{"formula": "ordered Ta0.8Nb0.2C", "sg": "C2/m", "xc": "DFT (PBEsol)", "lattice constant a [Å]": 10.43, "b-axis lattice constant [Å]": 3.140, "lattice constant c [Å]": 7.699, "ρ_calc [g/cm3]": 13.28, "average nearest-neighbour interatomic distance [Å]": 2.212, "β (conventional cell) [deg]": 119.5}
{"formula": "cubic BaFeO3", "sg": "Pm-3m", "case": "ferromagnetic", "xc": "DFT (LDA)", "net magnetic moment μ [Bohr magnetons per atom]": 0.69, "lab value": "BaFeO3 (cubic perovskite, Pm-3m): saturation moment per atom = 0.7 μB (powder, in a saturating field, magnetisation)"}
{"formula": "ordered Ta0.5Nb0.5P", "sg": "P-6m2", "xc": "PET-OMat-S (machine-learned potential)", "second-order elastic constant C44 [GPa]": 184.1, "Poisson's ratio ν_H in the Hill approximation": 0.242, "isotropic aggregate V_P [km s⁻¹]": 6.384, "transverse sound velocity v_t of the polycrystalline aggregate [km s⁻¹]": 3.726, "Debye temperature (elastic) [K]": 487.5}
{"formula": "GeN2OSi", "sg": "P2_1", "case": "biaxial ε_∥ = +1.5%, (100) plane", "xc": "PBEsol+D3(BJ)", "calculated direct band gap [eV]": 3.389}
{"formula": "In2AlSb3", "sg": "Cm", "case": "Cm order with 39% unlike pairs", "xc": "revTPSS", "remark": "doubtful: it includes the strain energy of another functional's geometry", "formation enthalpy [eV/atom]": -0.05}
{"formula": "BaHfO6SrTi", "sg": "F-43m", "xc": "TPSS", "remark": "doubtful", "harmonic mean of the directional hole effective masses [m_0]": 1.192}
{"formula": "Ba3ZrTi2O9", "sg": "Cmm2", "xc": "PBE0", "calculated band gap [eV]": 4.45}
{"formula": "C5Si3Ti2", "sg": "P3m1", "case": "+0.8% uniaxial strain parallel to [1-100]", "xc": "DFT (LDA)", "CBM effective mass [m_0]": 0.83}
{"formula": "cubic perovskite CaF3Rb", "xc": "DFT (PBEsol)", "isotropic shear modulus μ (Hill approximation) [GPa]": 28.28, "Hill Young's modulus E_H [GPa]": 72.15, "second-order elastic constant C11 [GPa]": 117.2, "second-order elastic constant C12 [GPa]": 21.87, "second-order elastic constant C44 [GPa]": 19.66, "lab value": "shear modulus = 27.28 GPa (cubic perovskite, 298 K, Hill average of measured single-crystal elastic constants, ultrasonic pulse)"}
{"formula": "MnCo4Ni3", "sg": "P-4m2", "xc": "MACE-MPA-0 (machine-learned potential)", "minimum optical phonon frequency ω_min at the Γ point (imaginary modes negative) [cm^-1]": 138.6}
{"formula": "AuSn3", "sg": "I4/mmm", "xc": "DFT (PBEsol)", "remark": "doubtful", "ρ_calc [g/cm3]": 9.714, "lattice constant c [Å]": 8.714}
{"formula": "C2Ge2Si3Sn", "sg": "Cm", "case": "biaxial ε_∥ = +1%, (001) plane", "xc": "DFT (r2SCAN)", "E_strain [meV per atom]": 2.232, "average of the two in-plane principal stresses (tension taken as positive) [GPa]": 2.303}
{"formula": "TiBiFe2O6", "sg": "R3", "case": "at 9 GPa", "xc": "DFT (PBE)", "volume change [%]": -5.721}
{"formula": "NdOSbZn", "sg": "P4/nmm", "case": "biaxial ε_∥ = -1.5%, (001) plane", "xc": "MACE-MPA-0 (machine-learned potential)", "E_strain [meV per atom]": 4.056, "average of the two in-plane principal stresses (tension taken as positive) [GPa]": -2.099}
{"formula": "ordered Sn0.2Ge0.7Si0.1", "sg": "R3m", "xc": "MACE-MPA-0 (machine-learned potential)", "formation enthalpy [eV/atom]": 0.05}
{"formula": "ZnTe", "sg": "P63mc", "case": "-0.75% uniaxial strain along [11-20]", "xc": "DFT (PBEsol)", "lattice constant a [Å]": 4.279, "lattice constant c [Å]": 28.03, "ρ_calc [g/cm3]": 5.797, "average nearest-neighbour interatomic distance [Å]": 2.616, "shortest Te–X distance (X in the first shell) [Å]": 2.616, "distance from Te to its farthest first-shell neighbor [Å]": 2.629, "lab value": "unstrained ZnTe (F-43m): density = 5.7 g/cm³ (300 K)"}